Simulation summary

At the HSEsol level, rhombohedral BiRbS2 (#166) shows a calculated band gap of 1.9 eV. When it is measured, the band gap is 1.36 eV (300 K, thermal gap). At the r²SCAN+U level, rhombohedral V4Ba3K4O15 (#166) shows a calculated band gap of 3.8 eV. At the r²SCAN+rVV10 level, monoclinic LiSrVO4 (lithium strontium vanadate) (#9) shows a theoretical density of 3.69 g cm⁻³, a formation energy ΔEcp relative to the most competing phases of 25 meV atom⁻¹ and a cohesive energy Ec of 5.76 eV/atom. According to r2SCAN meta-GGA, monoclinic Mn2YSrO6 (#11) has a theoretical density of 5.73 g cm⁻³, a cohesive energy Ec of 5.76 eV/atom and a N(EF) of 0.135 per eV per atom. According to r2SCAN meta-GGA, TiNbAs (Pnma) has a total magnetic moment per atom of 0.0 μB/atom. According to HSE06 hybrid DFT, trigonal ZrNI (zirconium nitride iodide) (#164) has a calculated band gap of 1.4 eV. At the r2SCAN meta-GGA level, YNiSn (P-62m) shows a cell volume per atom of 20 Å³ per atom. As measured, YNiSn (Pnma) has a volume of 20.23 Å³/atom (diffraction). According to DFT (PBE), tetragonal Cs2UO4 (cesium monouranate) (#139) has a theoretical density of 6.26 g cm⁻³, a formation energy ΔEcp relative to the most competing phases of -97 meV atom⁻¹ and a cohesive energy Ec of 5.51 eV/atom. When it is measured, the density is 6.6 g/cm³ (tetragonal, 298 K). According to r²SCAN+rVV10, orthorhombic TiCs2S3 (#63) has a heat of formation of -1.7 eV/atom. At the r2SCAN meta-GGA level, Y2NiGe6 (Amm2) shows a theoretical density of 6.49 g cm⁻³, a formation energy ΔEcp relative to the most competing phases of 24 meV atom⁻¹, a cohesive energy Ec of 4.56 eV/atom and a N(EF) of 0.22 per eV per atom. According to r2SCAN meta-GGA, TiO2 (Pbcn) has a heat of formation of -3.3 eV/atom. Measurements on TiO2 (P42/mnm) find a formation enthalpy of -943.9 kJ/mol, or -3.261 eV/atom (298 K, CODATA review of thermochemical data). At the a test of r²SCAN+U's magnetic order (no splitting calculated) level, monoclinic MnCuCsF6 (#15) shows a mean AM spin splitting at the HSE06 level of 0.000 eV.